DFT results

- NaMnTe2 (Pc): r2SCAN formation energy -0.59 eV per atom
- LiMn4P3 (I-4m2): r²SCAN+rVV10 formation energy -0.56 eV per atom
- CaPbF4 (I41/amd): r2SCAN formation energy -3.38 eV per atom
- NbIBr3 (P-1): r²SCAN+rVV10 formation energy -0.92 eV per atom
- Gd6Tl2BN (Fm-3m): r2SCAN formation energy -0.65 eV per atom
- In4SbAs3 (P-43m): r2SCAN formation energy -0.34 eV per atom
- MgPH2Br (Pmm2): r2SCAN formation energy -0.65 eV per atom
- SmAu2Ge2 (P4/nmm): r2SCAN formation energy -0.55 eV per atom
- LiTi4CrBi2 (I4/mcm): r2SCAN formation energy -0.26 eV per atom
- chromium tetrafluoride (R-3): r2SCAN formation energy -2.65 eV per atom; vs expt.: CrF4 (phase not stated): formation enthalpy -298 kcal/mol, or -2.58 eV/atom (298 K)
- GeC4F3 (P2), spin polarization neglected: r²SCAN+rVV10 formation energy -1.17 eV per atom
- Sr2MgGe2O7 (C2/c): r2SCAN formation energy -2.53 eV per atom
- KCaPS4 (P21/m): PBE formation energy -1.15 eV per atom
- Cs4CuO4 (C2/m): r²SCAN+rVV10 formation energy -1.17 eV per atom
- PdSeS (Cc): r²SCAN+rVV10 formation energy -0.29 eV per atom
- ThRuI (P-3m1): r2SCAN formation energy -0.87 eV per atom
- U2Mn (P6/mmm): r2SCAN formation energy -0.03 eV per atom
- SrBe2F6 (P2): HSE06 formation energy -3.61 eV per atom
- MgNiSb (R-3m): r²SCAN+rVV10 formation energy -0.38 eV per atom
- Cs3Ni2I7 (Cm): r²SCAN+rVV10 formation energy -0.95 eV per atom
- KAgCu2Te2 (C2/m): r²SCAN+rVV10 formation energy -0.40 eV per atom
- RbP3O8 (P1): r2SCAN formation energy -2.24 eV per atom
- CsF (F-43m): r2SCAN formation energy -2.76 eV per atom; vs expt.: CsF (Fm-3m): formation enthalpy -553.4 kJ/mol (298.15 K, evaluated thermochemical data)
- LiBa2AuP2 (P-6m2): r²SCAN+rVV10 formation energy -1.07 eV per atom
- Sr2MgP2 (Cmc21): LAK formation energy -1.18 eV per atom
- Ba2Sr2Nb2O9 (C2/c): r²SCANh formation energy -3.19 eV per atom
- SrMnGe (P4/nmm): PBE formation energy -0.34 eV per atom
- Al2SiS (Pna21): r2SCAN formation energy -0.44 eV per atom
- CsBaSbSe4 (P21/m): PBE formation energy -1.02 eV per atom
- LiTiIn2 (P4/mmm): r2SCAN formation energy -0.29 eV per atom
- K2Cd2O3 (P21/c): r2SCAN formation energy -1.29 eV per atom
- Rb2HgTe (Fm-3m): r2SCAN formation energy -0.91 eV per atom